PBEsol run on TiMoGeSi3 (space group C2), (100) surface, 8.3 Å film finished: surface energy σ = 1.97 J m-2
MS2 run on CaI2 (space group Pnnm, No. 58) (remark: doubtful: it includes the strain energy of another functional's geometry) finished: E_f = -1.79 eV per atom [experimental value: CaI2 (P-3m1): formation enthalpy = -535 kJ/mol (298 K)]
PBEsol run on antiperovskite Ca3SnO (space group Pm-3m, No. 221) (remark: doubtful) finished: polycrystalline shear modulus in the Voigt-Reuss-Hill approximation = 48.32 GPa, E_Hill = 114.3 GPa, elastic tensor component C11 = 114.8 GPa, elastic tensor component C12 = 32.76 GPa, elastic tensor component C44 = 53.92 GPa, νH = 0.183
PBE+D3(BJ) run on GeSSe (space group P2/m, No. 10), nanosheet, thickness of 5 layers finished: work function φ = 5.67 eV
PBE run on In2Ga2AlP5 (space group R3m, No. 160), (11-20) slab, 6.0 Å thick layer finished: ionization energy = 5.41 eV
r2SCAN run on Cs2TiPCl (space group P-6m2, No. 187), (11-20) slab, 6.4 Å thick layer (remark: doubtful: it includes the strain energy of another functional's geometry) finished: surface energy σ = 0.17 J m-2
r2SCAN run on Ag2GeS3 (space group Cmc2_1, No. 36), (100) slab, 5.8 Å thick layer finished: computed direct band gap = 1.882 eV [experimental value: bulk Ag2GeS3 (Cmc21): smallest direct gap = 2.13 eV (powder, UV-vis diffuse reflectance)]
PBEsol run on WO3 (space group P4/nmm) finished: E_f = -2.18 eV per atom [experimental value: WO3 (P21/c): formation enthalpy = -842.9 kJ/mol]
rev-vdW-DF2 run on SnGeS2Se2 (space group Pm, No. 6), nanosheet, layer count 1 (remark: doubtful) finished: electron affinity = 5.62 eV
LDA run on Janus SnSSe (space group P3m1) finished: E_f = -0.42 eV per atom
LDA run on RuNiSi4, (101) film, about 13 Å thick ({111} on the underlying cubic axes), with Ge for the outermost Si finished: density of electronic states g(E) within roughly 0.2 eV on either side of the Fermi level = 0.307 states/eV per atom
HSE06@PBE run on Ge3Si3N8 (space group R3, No. 146) finished: computed largest energy gap near the Fermi level = 4.612 eV, computed HOMO-LUMO gap = 4.612 eV
PBEsol run on Sn2GeSi (space group Pmm2), Sb substituting for Ge, 25% Sb finished: a = 4.388 Å, b = 4.300 Å, unit-cell parameter c = 6.058 Å, doped-site bond distance d_avg, averaged over the 4 nearest neighbours = 2.748 Å, lattice volume change on a per-atom basis = 3.555 %
PBE run on Ga3NAs2 (space group P3m1, No. 156), (11-20) slab, 5.6 Å thick layer finished: electron affinity = 4.34 eV
PBE run on BaZnAsF (space group P4/nmm), (100) surface, 8.4 Å film (remark: doubtful: it includes the strain energy of another functional's geometry) finished: surface energy σ = 0.52 J m-2
revPBE+D3(BJ) run on Al2GaP3 (space group Cmc2_1, No. 36) (remark: doubtful: it includes the strain energy of another functional's geometry) finished: E_f = -0.50 eV per atom
PBE+D3 run on BP, (110)-oriented film, approximately 8 Å thick, with N on the outermost P sites finished: electron affinity = 4.53 eV
TPSS run on Pb2SSe (space group P3m1, No. 156), (11-20) slab, 6.3 Å thick layer finished: computed direct band gap = 0.671 eV [experimental value: bulk PbS0.5Se0.5 (alloy, Fm-3m): band gap = 0.33 eV (300 K)]
vdW-DF-C09 run on Al3P2As (space group I-4m2, No. 119), (100) slab, 3.9 Å thick layer finished: ionization energy = 5.74 eV
RPBE run on InAl3 (space group P6_3/mmc, No. 194), (0001) slab, 7.7 Å thick layer (remark: doubtful) finished: density of electronic states g(E) within roughly 0.2 eV on either side of the Fermi level = 0.548 states/eV per atom
PBEsol run on TiNbW2Al12 (space group I4/mmm, No. 139), V_Al (q = 0) center (next to 8 Al, 1 Nb, 1 Ti and 2 W), 32-atom cell, μi = μi(pure element) finished: defect formation enthalpy ΔHf = 1.89 eV
PBE run on Mg3ZnO4 (space group Pm-3m) finished: largest normal-mode wavenumber at the simulation cell's Brillouin-zone center = 505.7 cm^-1, alloy formation enthalpy from the Fm-3m parent compounds ZnO and MgO = -3.771 meV per atom
PET-OMat-S (machine-learned potential) run on ZrPtGe (space group F-43m, No. 216), Lu_Zr center, site fraction 1/8 finished: substitution energy E_sub = -0.06 eV
r2SCAN run on CdAl4O7 (space group C2/c, No. 15), Hg_Al center (site 2 of 2), 6.25% Hg substitution finished: a = 12.83 Å, b = 8.971 Å, unit-cell parameter c = 5.405 Å, doped-site bond distance d_avg, averaged over the 4 nearest neighbours = 2.179 Å, lattice volume change on a per-atom basis = 2.190 %